Calculated properties

zinc-blende AlP (F-43m) by DFT-LDA → density ρ 2.387 g/cc, mean nearest-neighbor separation 2.357 Å, length of lattice vector a 5.443 Å, mean bond length between the Al site and its 4 nearest neighbours 2.357 Å [measured: density 2.424 g/cm³ (zincblende, calculated from crystal structure), a = 5.451 Å (sphalerite, 298 K)]
AgGeSc (P-62m) by DFT-LDA → density ρ 7.212 g/cc, mean nearest-neighbor separation 2.653 Å, length of lattice vector a 6.741 Å, cell parameter along the c axis 3.958 Å, mean bond length between the Ag site and its 12 nearest neighbours 2.902 Å [measured: a = 6.865 Å (Guinier powder X-ray diffraction)]
Ti2CoSi (F-43m), +1% biaxial strain in the (001) plane by GGA-PBE → density ρ 5.505 g/cc, mean nearest-neighbor separation 2.616 Å, distance from cobalt to the closest atom in its first coordination shell 2.616 Å, d_max from Co to its first coordination shell 2.616 Å, (001) out-of-plane strain -0.972 %
O3-NaNiO2 (R-3m) by GGA-PBEsol → density ρ 4.849 g/cc, mean nearest-neighbor separation 2.058 Å, length of lattice vector a 2.953 Å, cell parameter along the c axis 15.47 Å, mean bond length between the Ni site and its 6 nearest neighbours 1.964 Å [measured: a = 2.96, c = 15.77 Å (rhombohedral high-temperature form, CsCl2I type, high-temperature form, stable above about 220 C, X-ray diffraction); NaNiO2 (monoclinic low-temperature form, C2/m): density 4.72 g/cm³]
PbSn (Pm-3m) by GGA-PBEsol → density ρ 9.725 g/cc, mean nearest-neighbor separation 3.306 Å, length of lattice vector a 3.818 Å, shortest distance between lead and a neighbouring atom 3.306 Å
HgS (P63mc) by GGA-PBEsol → density ρ 7.566 g/cc, mean nearest-neighbor separation 2.549 Å, length of lattice vector a 4.165 Å, cell parameter along the c axis 27.20 Å, mean bond length between the Hg site and its 4 nearest neighbours 2.550 Å [measured: HgS (α (cinnabar), P3121): density 8.187 g/cm³]
cubic BaZrO3 (Pm-3m), +2.4% biaxial strain in the (110) plane by GGA-PBE → density ρ 5.886 g/cc, mean nearest-neighbor separation 2.295 Å, distance from zirconium to the closest atom in its first coordination shell 2.123 Å, d_max from Zr to its first coordination shell 2.165 Å, (110) out-of-plane strain -1.570 % [measured: unstrained BaZrO3 (perovskite type, Pm-3m): density 6.232 g/cm³ (X-ray cell volume)]
NiAs-type SeTi by GGA-PBE → density ρ 6.111 g/cc, mean nearest-neighbor separation 2.607 Å, length of lattice vector a 3.416 Å, cell parameter along the c axis 6.821 Å, mean bond length between the Se site and its 6 nearest neighbours 2.607 Å [measured: a = 3.572, c = 6.205 Å (NiAs type)]